{"compound": "Zr2N2S", "space_group": "P-3m1", "method": "DFT-PBEsol", "calculated direct gap E_g,dir [eV]": 1.563}
{"compound": "rock-salt TlBr", "space_group": "Fm-3m", "system": "on the lattice of TlCl", "measured": "unstrained TlBr (Pm-3m): smallest direct gap 3.02 eV", "method": "DFT-HSE06", "calculated direct gap E_g,dir [eV]": 2.398}
{"compound": "CdZnSi2O6", "space_group": "R3", "system": "+3% (0001) biaxial strain", "method": "DFT-r2SCAN", "calculated direct gap E_g,dir [eV]": 3.584}
{"compound": "ordered GaP0.25As0.75", "space_group": "P-4m2", "system": "lattice fixed to that of Al4PAs3", "measured": "GaP0.25As0.75 (alloy, F-43m): band gap 1.72 eV (film, photoluminescence)", "method": "DFT-HSE06", "calculated direct gap E_g,dir [eV]": 1.395}
{"compound": "GeSiO4", "space_group": "P63", "system": "at 12 GPa", "method": "GW (G0W0 from PBE)", "calculated direct gap E_g,dir [eV]": 7.704}
{"compound": "Mg3HgSTe3", "space_group": "Pmm2", "system": "uniaxial strain ε = -1% along [100]", "method": "PBE0+D3(BJ)-ATM", "calculated direct gap E_g,dir [eV]": 2.606}
{"compound": "ordered Ge0.25Si0.75", "space_group": "R3m", "method": "GW (G0W0 from PBE)", "calculated direct gap E_g,dir [eV]": 1.781}
{"compound": "LuAl3O6", "space_group": "R3", "method": "DFT-PBEsol", "calculated direct gap E_g,dir [eV]": 5.064}
{"compound": "TiO2", "space_group": "Fm-3m", "system": "lattice fixed to that of HfO2", "measured": "unstrained TiO2 (anatase, I41/amd): smallest direct gap 3.5 eV", "method": "WC", "calculated direct gap E_g,dir [eV]": 1.509}
{"compound": "cubic Cs3Sb", "measured": "Cs3Sb (alloy, Fd-3m): band gap 1.6 eV (300 K)", "method": "PBE+D3(BJ)", "calculated direct gap E_g,dir [eV]": 1.212}
{"compound": "Hf2ZrTiO8", "space_group": "P-42m", "system": "+1.5% (001) biaxial strain", "method": "LDA+U", "calculated direct gap E_g,dir [eV]": 3.602}
{"compound": "CdZnSn2O6", "space_group": "R3", "method": "DFT-r2SCAN", "calculated direct gap E_g,dir [eV]": 2.057}